First-principles data

C3 Nb1 Si2 in P3m1, #156 | MACE-MPA-0 (machine-learned potential) | bulk modulus B_0: 165 GPa
B4 N3 P1 in P-43m, #215 | PBE | hole conductivity effective mass (directional harmonic mean): 0.423 m_0 | modulus of rigidity (Hill average): 261.2 GPa | E_VRH: 596.6 GPa | elastic stiffness constant C11: 566.2 GPa | elastic stiffness constant C12: 133.4 GPa
Ru3Co6Ni5 in P3m1 | PBEsol | cell volume per atom: 11.2 Å³/atom
CuGaCr4S8 in F-43m, -1% uniaxial strain along [111] | PBE | maximum local spin moment: 2.662 μ_B | energy relative to the unstrained structure: 0.727 meV/atom [measured: unstrained CuGaCr4S8 (F-43m): ordered moment = 2.47 μB (for Cr, 2 K, powder neutron diffraction)]
C1 Cr1 N2 W2 in Amm2, #38, +1% uniaxial strain along [100], other dimensions held | PET-OMat-S (machine-learned potential) | energy relative to the unstrained structure: 2.431 meV/atom | uniaxial tensile stress (negative in compression): 7.903 GPa
titanium dioxide in P3_221, #154, +2.4% biaxial strain in the (11-20) plane | r2SCAN (remark: doubtful) | average electron effective mass: 1.20 m_0 [measured: unstrained TiO2 (anatase, I41/amd): electron mass = 1 m_e (smallest effective mass, slightly oxygen-deficient)]
tantalum molybdenum carbide (TaMoC2) in P4/mmm, #123 | AM05 | near-Fermi-level density of states (DOS, window half-width ≈ 0.2 eV): 0.442 states/eV per atom | Fermi velocity averaged over the Fermi surface: 7.130 10⁵ m/s | modulus of rigidity (Hill average): 209.2 GPa | E_VRH: 524.5 GPa | elastic stiffness constant C11: 626.0 GPa | elastic stiffness constant C12: 307.9 GPa
intermetallic Co6CuAl in P4/mmm, #123 | MACE-MPA-0 (machine-learned potential) | formation enthalpy: -0.03 eV/atom
Cl2 I1 Na3 in P-3m1, #164, +2.4% biaxial strain in the (0001) plane | PBE | strain along the (0001) plane normal: -2.006 %
TiSi3O8 in Cmmm | MACE-MPA-0 (machine-learned potential) | cell volume per atom: 8.6 Å³/atom
vanadium cobalt platinum silicide (VCo2PtSi2) in P2_1/m, #11 | LDA | near-Fermi-level density of states (DOS, window half-width ≈ 0.4 eV): 0.879 states/eV per atom
SrV2Nb2O9 in Aea2 | PBE+U | total magnetic moment per atom: 0.00 μB/atom
indium aluminum nitride (In4AlN5) in R3m, #160 | MACE-MPA-0 (machine-learned potential) | lowest ω_opt(Γ) (< 0 if imaginary): 53.79 cm⁻¹
sodium iodide in Fm-3m, #225 | PET-OMAD-S+D3(BJ) (machine-learned potential) | cell volume per atom: 30.5 Å³/atom [measured: volume = 33.90 Å³/atom (diffraction)]
MgTiO3 in Pm-3m | PBE+U | lowest ω_opt(Γ) (< 0 if imaginary): -235.9 cm⁻¹
Ge1 O4 Si1 in P2_1/c, #14, +2% uniaxial strain along [001], other dimensions held | PBE | avg. NN distance r_NN: 1.806 Å | minimum first-shell coordination distance d_min of Si: 1.767 Å | largest Si–ligand distance in the first coordination shell: 1.888 Å
cesium rubidium iron arsenide (CsRbFe4As4) in Cmmm, #65, -3.6% biaxial strain in the (100) plane | PBEsol | density of states at the Fermi level: 0.880 states/eV per atom | spin polarization around the Fermi energy: -65.85 % | maximum local spin moment: 0.887 μ_B
Cd2 S1 Te1 in P3m1, #156, +1% uniaxial strain along [11-20] | PBE+D3 | cell volume per atom: 30.1 Å³/atom
magnesium zinc oxide (MgZn4O5) in P3m1, #156 | PBEsol | a: 3.248 Å | c lattice constant: 25.95 Å | density: 5.124 g/cm^3 | avg. NN distance r_NN: 1.973 Å | minimum first-shell coordination distance d_min of Mg: 1.961 Å | largest Mg–ligand distance in the first coordination shell: 1.983 Å
barium iron tin telluride (BaFeSnTe4) in I-4, #82 | PET-OMat-S (machine-learned potential) | formation enthalpy: -0.45 eV/atom
ruthenium nickel silicide (RuNi3Si8) in P4/mmm, #123 | PBE | density: 5.026 g/cm^3 | avg. NN distance r_NN: 2.361 Å | a: 3.890 Å | c lattice constant: 10.96 Å | mean distance d_avg of the 8 nearest atoms from the Ru site: 2.432 Å
scandium gallium aluminum nitride (ScGaAlN3) in Imm2, #44 | PBE | hole conductivity effective mass (directional harmonic mean): 0.484 m_0
barium titanium tin oxide (Ba2TiSnO6) in P4/mmm, #123 | PBEsol | density: 6.659 g/cm^3 | avg. NN distance r_NN: 2.166 Å | a: 4.068 Å | average distance from the Ba site to its first coordination shell: 2.864 Å
aluminum indium gallium sulfide (AlInGa2S6) in R3, #146, +5.4% shear strain between [0001] and [1-100] | HSE06@PBE (remark: doubtful: the step to a band edge, which was taken from another method's bands, may not hold here) | calculated band gap: 1.89 eV